Calculations on Ba2TiSnO6 [P4/mmm] with DFT (r2SCAN) yield a V/N of 13.5 Å3/atom.
Calculations on MgS [P63mc] (+3% biaxial strain in the (0001) plane) with PET-MAD-S 1.6 (machine-learned potential) yield a V/N of 23.5 Å3/atom. In the lab, unstrained MgS (Fm-3m) shows a volume of 17.61 Å³/atom (diffraction).
With DFT (LDA), we obtain for AgO [P42/mmc] a V/N of 13.9 Å3/atom. When AgO (C2/c) is measured, the volume is 13.31 Å³/atom (diffraction).
With CHGNet 0.3.0 (machine-learned potential), we obtain for ordered SnS0.2Se0.2Te0.6 [I4mm] (+3% biaxial strain parallel to (110)) a V/N of 31.8 Å3/atom.
With vdW-DF-cx, we obtain for γ-MgH2 [Pbcn] (-2% biaxial strain in the (001) plane) a V/N of 9.9 Å3/atom. In the lab, unstrained MgH2 (P42/mnm) shows a volume of 10.27 Å³/atom (diffraction).
With PET-OMat-S (machine-learned potential), we obtain for ordered NiGe0.5Si0.5 [Pmc2_1] a V/N of 12.9 Å3/atom.
Calculations on rock-salt LaP [Fm-3m] (-2.4% biaxial strain in the (001) plane) with DFT (r2SCAN) yield a V/N of 26.9 Å3/atom. In experiments on unstrained LaP (Fm-3m), the volume is 27.34 Å³/atom (diffraction).
Calculations on Sr6CN2Se [P4/mmm] with DFT-PBEsol yield a V/N of 24.8 Å3/atom.
With DFT-PBE, we obtain for double perovskite Ba2FeMoO6 (under an applied pressure of 4.5 GPa) a V/N of 13.0 Å3/atom. As measured, Ba2FeMoO6 (Fm-3m) at ambient pressure has a volume of 13.13 Å³/atom (diffraction).
With DFT-PBEsol, we obtain for Sr2BiNbO6 [Amm2] a V/N of 22.9 Å3/atom.
With DFT-PBEsol, we obtain for InGa2B2P5 [I-4m2] (-1% biaxial strain parallel to (001)) a V/N of 17.0 Å3/atom.
Calculations on InGaNSb [R3m] with SCAN yield a V/N of 21.6 Å3/atom.